## TlBiO2 (P2/c)
HSE06 results
theoretical energy gap: 1.62 eV

## HF with trifluoroacetic acid, 230 °C, 1000 Pa
B3LYP-D3(BJ) saddle energies with OrbMol vibrations in Eyring rates results
remark: the pressure is the additive's, beside 1,000 Pa of HF
helper-mediated fraction of the overall rate on nitride: 0.89
log₁₀ of the nitride etch rate (ER) in nanometers per minute: -2.07
log10 of the selectivity ratio in favor of nitride: 4.06

## HfO2: the (−111) surface of monoclinic HfO2 with 2 F and 1 H added, structure eb3c7d
PBEsol results
E_rel (start = 0): -1.44 eV

## hexagonal PdPt6Ga2 (P6_3/mcm, hexagonal)
PBEsol results
volume per atom: 14.8 Å^3/atom

## tetragonal ZrCu4Al8 (I4/mmm, tetragonal), pH: 7
a Pourbaix diagram (r2SCAN, with tabulated energies of ions and oxides) results
ΔG_pbx (pH 7, 1.23 V): 6.03 eV atom⁻¹
dissolved plus gaseous atom fraction on an O- and H-free basis (pH = 7, E = 1.23 V): 0.0 %
volume of O-bearing solid corrosion products normalized to the volume of material consumed (pH 7, 1.23 V): 2.6

## tetragonal La4Pb(100) (I4/m, tetragonal)
r2SCAN+rVV10 results
surface energy: 0.91 J m-2

## cubic BaLaRh4(100) (F-43m, cubic)
PBE results
surface energy: 1.01 J m-2

## orthorhombic KIrGe(010) (Cmcm, orthorhombic)
r2SCAN results
surface energy: 0.04 J m-2